How well do first-principles methods describe RbCoCl3 (P63/mmc)?

Lattice constant c. Calculations give 5.749 Å with DFT (PBEsol). In the lab it is 5.999 Å (297 K, neutron powder diffraction) and 5.951 Å (1.5 K, neutron powder diffraction).

Lattice constant a. Calculations give 6.921 Å with DFT (PBEsol). Measurements give 6.999 Å (hexagonal, CsNiCl3 type, single crystal, single-crystal X-ray diffraction).

Highest zone-center phonon (calculated without LO-TO splitting). Calculations give 288 cm⁻¹ with r2SCAN+U+rVV10. Experiment gives 272.6 cm⁻¹ (hexagonal perovskite, single crystal, 11 K, polarized Raman scattering).